crystal, symmetry, system, functional, remark, highest optical phonon frequency at Γ [1/cm], measured
Cs2SnClI5, "I4mm, No. 107", pressurized to 1 GPa, DFT (PBE), without LO-TO splitting, 249, -
BaMgTi2O6, "R3m, No. 160", -, r2SCAN meta-GGA, without LO-TO splitting, 836, -
hexagonal BN, -, +1% [1-100] uniaxial strain, GFN1-xTB (tight binding), without LO-TO splitting, 1241, "unstrained BN (hexagonal layered (h-BN), P63/mmc): highest zone-centre phonon 1365 cm⁻¹ (powder, Raman spectroscopy)"
Mg2SSe, "P-4m2, No. 115", -, PET-MAD-S 1.6 (machine-learned potential), without LO-TO splitting, 330, -